r2SCAN+rVV10 predicts that monoclinic K2TeSe3 in P21/c has a volume of 34.5 Å³ per atom.
r2SCAN gives hexagonal Lu3Co11B4 in P6/mmm a volume of 11.5 Å³ per atom.
r2SCAN gives triclinic Tm4B3C4 in P-1 a volume of 12.9 Å³ per atom.
r2SCAN predicts that Lu2ZnS4 in Pnma has a volume of 22.7 Å³ per atom.
r2SCAN gives RbAs in P212121 a volume of 35.0 Å³ per atom. Experimentally, it has a volume of 34.27 Å³/atom (diffraction).
r2SCAN+rVV10 predicts that soluble anhydrite (calcium sulfate) in P6222 has a volume of 14.6 Å³ per atom. In the lab, CaSO4 (P6222) shows a volume of 14.73 Å³/atom (diffraction).
r2SCAN predicts that cubic Mo6ZnSi in Pm-3 has a volume of 14.7 Å³ per atom.
r2SCAN predicts that trigonal MnPt2Se6 in P-31m has a volume of 23.3 Å³ per atom.
r2SCAN gives hexagonal potassium calcium carbonate fluoride (KCa(CO3)F) in P-6m2 a volume of 14.2 Å³ per atom. Measurements on it find a volume of 14.34 Å³/atom (295 K, diffraction).
r2SCAN gives Ag2ZnGeTe4 in I-4 a volume of 30.5 Å³ per atom.
r2SCAN predicts that tetragonal Tc2Fe3Si in I41/amd has a volume of 12.6 Å³ per atom.
r2SCAN gives tetragonal gallium(III) selenide (Ga2Se3) in I41md a volume of 28.2 Å³ per atom. When Ga2Se3 (Cc) is measured, the volume is 24.56 Å³/atom (diffraction).